OFR2 predicts that MnNi5 (Cmmm) has a calculated bandgap of 0.00 eV.

r²SCAN predicts that LiMn3O6 (C2/c) has a calculated bandgap of 0.41 eV.

optB86b-vdW gives Ti4As3 (I-43d) a calculated bandgap of 0.00 eV.

HSE06 gives Ag2CuAsSe4 (I-4) a calculated bandgap of 0.41 eV.

HSE06 predicts that ordered Mg0.5Zn0.5Se (P-4m2) has a calculated bandgap of 2.95 eV.

HSE06 predicts that Y3PdO (Cmcm) has a calculated bandgap of 0.00 eV.

Measurements on SrY2O4 (Pnma) find a band gap of 6.1 eV (vacuum-ultraviolet reflectance). an optimally tuned hybrid with spin-orbit coupling gives SrY2O4 (Pnma) a calculated bandgap of 6.19 eV.

HSE06 predicts that MgZrNb2O8 (P2) has a calculated bandgap of 4.87 eV.